SrCaAsBr (P4/mmm) was studied in HSE06 hybrid DFT, where its calculated band gap equals 0.41 eV.

ordered Cs0.25Rb0.75H (Pm-3m) (uniaxial [110] strain of +0.75%) was studied in HSE06@PBE, where its calculated band gap equals 3.37 eV.

Experimentally, unstrained SiC (3C, F-43m) has a band gap of 2.42 eV (indirect, cryogenic temperature). Within HSE06@PBE, zinc-blende silicon carbide (+1.5% isotropic strain within the (001) plane) is found to have a calculated band gap of 2.00 eV.

As measured, unstrained CaIrO3 (post-perovskite, Cmcm) has a band gap of 0.34 eV (resistivity). CaIrO3 (Cmcm) (+1% biaxial strain in the (001) plane, other dimensions held) was studied in RPBE, where its calculated band gap equals 0.00 eV.

In the lab, SiSe2 (phase not stated) shows a band gap of 2.4 eV. Within HSE06 hybrid DFT, orthorhombic silicon diselenide is found to have a calculated band gap of 2.44 eV.

HfRu2MoO8 (P2/m) was studied in GGA-PBEsol, where its calculated band gap equals 0.00 eV.

A two-dimensional structure of TiGePTe2 (biaxial in-plane strain ε = +2%) was studied in rev-vdW-DF2, where its calculated band gap equals 0.00 eV.

Measurements on unstrained BaTiO3 (tetragonal perovskite) find a band gap of 3.2 eV (approximate value). Within TPSS, rhombohedral barium titanate (uniaxial [0001] strain of +3%) is found to have a calculated band gap of 2.55 eV.

Within PBE0, InGa3TeSe3 (P3m1) (+1.5% biaxial strain in the (0001) plane) is found to have a calculated band gap of 1.49 eV.

Within HSE06 hybrid DFT, Pb3Tl2O5F2 (I4/mmm) (in the unit cell of Pb3In2O5F2) is found to have a calculated band gap of 1.31 eV.

In the lab, unstrained ZrAl3 (tetragonal, I4/mmm) shows a band gap of 0 eV (a metal, no gap). D023 zirconium trialuminide (+3% isotropic strain within the (001) plane) was studied in r2SCAN meta-GGA, where its calculated band gap equals 0.00 eV.

When CdS (F-43m) is measured, the band gap is 2.4 eV (sphalerite). zinc-blende cadmium sulfide (F-43m) was studied in r2SCAN meta-GGA, where its calculated band gap equals 1.52 eV.